| Formula | Symmetry | Functional | Remark | Volume per atom [Å^3/atom] | measured |
|---|---|---|---|---|---|
| GdRu2 | P63/mmc | DFT (r2SCAN) | - | 18.0 | - |
| Cs2CdGe3Se8 | P212121 | DFT (LDA) | - | 28.5 | volume 31.10 Å³/atom (293 K, diffraction) |
| nickel(II) niobate | Pbcn | r2SCAN+D4 | - | 11.1 | volume 11.09 Å³/atom (diffraction) |
| alpha-V2O5 | Pmmn | B3LYP | - | 14.7 | volume 12.91 Å³/atom (diffraction) |
| K2S | Fm-3m | MACE-MPA-0 (a learned potential that was trained on PBE), at its own relaxed structure and not DFT's | - | 34.9 | volume 33.65 Å³/atom (diffraction) |
| spinel ZnCr2Se4 | - | HSE06+D3 | D3 may have made this false | 20.0 | - |
| orthorhombic palladium diselenide | - | r2SCAN+D3 | - | 21.9 | volume 21.20 Å³/atom (diffraction) |
| Sr4V2O4(Se2O5)(SeO3)4 | Fdd2 | DFT (LDA) | - | 13.7 | volume 14.90 Å³/atom (296 K, diffraction) |